Q: What does GGA-PBEsol give for Cd2STe in Pmn21 (under 1.5 GPa pressure) (remark: without LO-TO splitting)?
A: The highest-frequency Γ mode without LO–TO splitting is 281 cm⁻¹.

When ScN (Fm-3m) is measured, the highest zone-centre phonon is 340.7 cm⁻¹ (film, spectroscopic ellipsometry).
Q: What does SOGGA give for rock-salt scandium nitride in Fm-3m (uniaxially strained by +3% along [111]) (remark: without LO-TO splitting)?
A: The highest-frequency Γ mode without LO–TO splitting is 302 cm⁻¹.

Q: What does rev-vdW-DF2 give for silicon tetrachloride in I-42m (remark: without LO-TO splitting)?
A: The highest-frequency Γ mode without LO–TO splitting is 574 cm⁻¹.

Q: What does GGA-PBEsol give for Zn3Pd2Nb in P4mm (remark: without LO-TO splitting)?
A: The highest-frequency Γ mode without LO–TO splitting is 226 cm⁻¹.